Computed values

We ran rev-vdW-DF2 on ordered Al0.25In0.75Se [#1] and found that its volume is 28.6 Å³ per atom.
When Si3ZrO8 [#111] is calculated with GGA-PBEsol, the volume is 9.7 Å³ per atom.
We ran rev-vdW-DF2 on SnSe2 [#14] and found that its volume is 30.2 Å³ per atom. When SnSe2 (P-3m1) is measured, the volume is 25.74 Å³/atom (diffraction).
We ran GGA-PBEsol on Ti3W5 [#229] and found that its volume is 15.5 Å³ per atom.
When HfTaW6S12Se4 [#44] is calculated with rVV10, the volume is 19.8 Å³ per atom.
We ran GGA-PBEsol on Ba2Mg2Sb3 [#12] (ε_[001] = -0.5%, uniaxial) and found that its volume is 33.2 Å³ per atom.
We ran HSE06 on WAs [#62] and found that its volume is 16.0 Å³ per atom.
When USbTe [#139] is calculated with PET-OMat-S (machine-learned potential), the volume is 28.2 Å³ per atom. Measurements on USbTe (P4/nmm) find a volume of 28.15 Å³/atom (diffraction).
We ran MACE-MPA-0 (machine-learned potential) on PtFe15 [#221] (ε_[001] = +1%, uniaxial) and found that its volume is 12.2 Å³ per atom.
When Cd2Ge3O8 [#12] (ε_[100] = -1.2%, uniaxial) is calculated with r²SCAN, the volume is 11.4 Å³ per atom.
When TaPtSi [P-62m] is calculated with SevenNet-l3i5 (machine-learned potential), the volume is 15.4 Å³ per atom.
When TiRh3 [#194] is calculated with r²SCAN, the volume is 14.0 Å³ per atom. In experiments on TiRh3 (Pm-3m), the volume is 13.96 Å³/atom (diffraction).
We ran r²SCAN on Au2InPd7Sn2 [Cm] (at 5 GPa) and found that its volume is 16.2 Å³ per atom.
When YCoAlGa [#36] is calculated with PET-OMat-S (machine-learned potential), the volume is 17.6 Å³ per atom.
We ran HSE06+D3(BJ) on NbW3Se7Te [#156] (ε_[1-100] = -1.5%, uniaxial) and found that its volume is 19.6 Å³ per atom.
When In5GaP6 [#156] (biaxial ε∥ = -2%, (0001) plane) is calculated with PET-OMat-S (machine-learned potential), the volume is 24.8 Å³ per atom.